W3MoS2Se6 in P3m1, neutral vacant selenium site (site 3 of 6), 36-atom simulation cell
functional: PBE
calculated max. energy gap near EF: 0.420 eV
calculated E_gap (HOMO-LUMO): 0.420 eV

SnGeSSe in Pmn2_1, antimony on the sulfur site, 12.5% Sb substitution
functional: rev-vdW-DF2
calculated max. energy gap near EF: 0.512 eV
calculated E_gap (HOMO-LUMO): 0.000 eV

Sc2GaAlN4 in P3m1, neutral N vacancy (next to 4 Sc), 32-atom cell
functional: HSEsol
calculated max. energy gap near EF: 1.080 eV
calculated E_gap (HOMO-LUMO): 0.532 eV
cell spin magnetic moment: 1 μB
maximum site-projected spin moment: 0.118 μB

CdInAlO4 in R3m, neutral aluminum-on-indium antisite defect, 28-atom simulation cell
functional: HSE06@PBE
calculated max. energy gap near EF: 2.517 eV
calculated E_gap (HOMO-LUMO): 2.517 eV

α-Si3N4
functional: r²SCANh
calculated max. energy gap near EF: 6.063 eV
calculated E_gap (HOMO-LUMO): 6.063 eV
expt.: optical gap = 5.6 eV (powder, diffuse reflectance edge)

SiO2 in P1
functional: HSE06@PBE
calculated max. energy gap near EF: 7.464 eV
calculated E_gap (HOMO-LUMO): 7.464 eV
expt.: SiO2 (phase not stated): band gap = 9.0 eV (300 K)

InF3 in R-3c, Cd substituting for In, 1 in 8
functional: PBE
calculated max. energy gap near EF: 3.620 eV
calculated E_gap (HOMO-LUMO): 0.000 eV
expt.: undoped InF3 (R-3c): band gap = 8.2 eV

CrF3 in R-3c, neutral vacant fluorine site, 32-atom simulation cell
functional: r²SCAN0
calculated max. energy gap near EF: 2.202 eV
calculated E_gap (HOMO-LUMO): 1.615 eV
cell spin magnetic moment: 25 μB
maximum site-projected spin moment: 2.689 μB

Hf2ZrS4Te2, neutral tellurium-on-hafnium antisite defect in a sheet, 36-atom simulation cell
functional: PBEsol
calculated max. energy gap near EF: 0.518 eV
calculated E_gap (HOMO-LUMO): 0.518 eV

Ge3N4 in I-43d
functional: HSE06@PBE
calculated max. energy gap near EF: 3.363 eV
calculated E_gap (HOMO-LUMO): 3.363 eV

MgCd4Te5 in I-4m2
functional: r2SCAN
calculated max. energy gap near EF: 1.553 eV
calculated E_gap (HOMO-LUMO): 1.553 eV

InAlN2 in P3m1, neutral N vacancy (next to 4 In), 32-atom cell
functional: r²SCAN0
calculated max. energy gap near EF: 1.836 eV
calculated E_gap (HOMO-LUMO): 0.000 eV
expt.: Al0.5In0.5N (alloy, wurtzite, P63mc): optical gap = 2.56 eV (film, sputtered on sapphire, degenerate n-type 10^20-10^21 cm-3, Burstein-Moss shifted)

GeSiO4 in I-4, Ga substituting for Si, under +2.25% of biaxial strain in the (001) plane, 1 in 4
functional: HSE06
calculated max. energy gap near EF: 5.200 eV
calculated E_gap (HOMO-LUMO): 0.000 eV
cell spin magnetic moment: 1 μB
maximum site-projected spin moment: 0.206 μB

HfSSe in P3m1, ε_biaxial = +1%, strain plane (0001)
functional: r2SCAN
calculated max. energy gap near EF: 1.003 eV
calculated E_gap (HOMO-LUMO): 1.003 eV

hexagonal ZnTe in P6_3mc, neutral vacant tellurium site, +1% biaxial strain in the (0001) plane, 36-atom supercell
functional: PBE+D3(BJ)
calculated max. energy gap near EF: 1.254 eV
calculated E_gap (HOMO-LUMO): 1.254 eV
expt.: ZnTe (P63mc): band gap = 2.3 eV (nanostructure, micro-photoluminescence of single nanowires at room temperature)

LaAlO3 in Imma, zinc on the aluminum site, 12.5% Zn substitution
functional: PBEsol
calculated max. energy gap near EF: 3.609 eV
calculated E_gap (HOMO-LUMO): 0.000 eV
expt.: undoped LaAlO3 (perovskite): band gap = 5.6 eV (d-state bandgap)

Ga5Al2Sb7 in Imm2
functional: r2SCAN
calculated max. energy gap near EF: 0.817 eV
calculated E_gap (HOMO-LUMO): 0.817 eV

Hg3Zn2SeTe4 in Cm, neutral vacant tellurium site (site 4 of 4), 30-atom simulation cell
functional: r2SCAN
calculated max. energy gap near EF: 0.383 eV
calculated E_gap (HOMO-LUMO): 0.383 eV

Na4SnO4 in P-1, neutral vacant tin site, 36-atom simulation cell
functional: B3LYP
remark: doubtful
calculated max. energy gap near EF: 2.496 eV

NaLi3S2 in Fd-3m, neutral interstitial sulfur, 24-atom simulation cell
functional: revTPSS
calculated max. energy gap near EF: 1.918 eV
calculated E_gap (HOMO-LUMO): 0.000 eV

NaMgBO3 in C2/c, neutral Mg-on-Na antisite, 36-atom cell
functional: r2SCAN
calculated max. energy gap near EF: 4.286 eV
calculated E_gap (HOMO-LUMO): 0.000 eV

PtPdS4, sheet
functional: PBE
calculated max. energy gap near EF: 1.146 eV
calculated E_gap (HOMO-LUMO): 1.146 eV

SnGeSe4 in I-4, aluminum on the tin site, 12.5% Al substitution
functional: PBE0
calculated max. energy gap near EF: 1.850 eV
calculated E_gap (HOMO-LUMO): 0.777 eV
cell spin magnetic moment: 0.999 μB
maximum site-projected spin moment: 0.030 μB

kotoite (Mg3B2O6), mercury on the boron site, 25% Hg substitution
functional: SCAN
calculated max. energy gap near EF: 2.087 eV
calculated E_gap (HOMO-LUMO): 0.684 eV

Ge3Si3N8 in Imm2
functional: LDA
calculated max. energy gap near EF: 1.949 eV
calculated E_gap (HOMO-LUMO): 1.949 eV

MgCdZn2O4 in Pm, neutral lithium interstitial defect, 32-atom simulation cell
functional: PBEsol
calculated max. energy gap near EF: 0.668 eV
calculated E_gap (HOMO-LUMO): 0.000 eV

K2Se in I4/mmm, neutral selenium-on-potassium antisite defect, +1.5% biaxial strain in the (001) plane, 24-atom supercell
functional: mBJ
calculated max. energy gap near EF: 1.337 eV
calculated E_gap (HOMO-LUMO): 0.902 eV

KAuF4 in I4/mcm, neutral F interstitial, 24-atom cell
functional: PBE
calculated max. energy gap near EF: 1.228 eV
calculated E_gap (HOMO-LUMO): 0.502 eV

CsKAs2F12 in P-1, silicon on the arsenic site, 25% Si substitution
functional: PBE0@PBE
calculated max. energy gap near EF: 6.606 eV
calculated E_gap (HOMO-LUMO): 1.849 eV
cell spin magnetic moment: 1 μB
maximum site-projected spin moment: 0.137 μB

Mg4ZnCdO6 in Pm, neutral vacant oxygen site (next to 5 Mg and 1 Zn), 24-atom simulation cell
functional: B3LYP
calculated max. energy gap near EF: 2.975 eV
calculated E_gap (HOMO-LUMO): 2.975 eV

GaAlAs2 in P1, neutral vacant aluminum site (site 2 of 3), 24-atom simulation cell
functional: revPBE+D3(BJ)
calculated max. energy gap near EF: 0.513 eV
calculated E_gap (HOMO-LUMO): 0.000 eV

PbCdI4 in P3m1
functional: HSE06
calculated max. energy gap near EF: 2.654 eV
calculated E_gap (HOMO-LUMO): 2.654 eV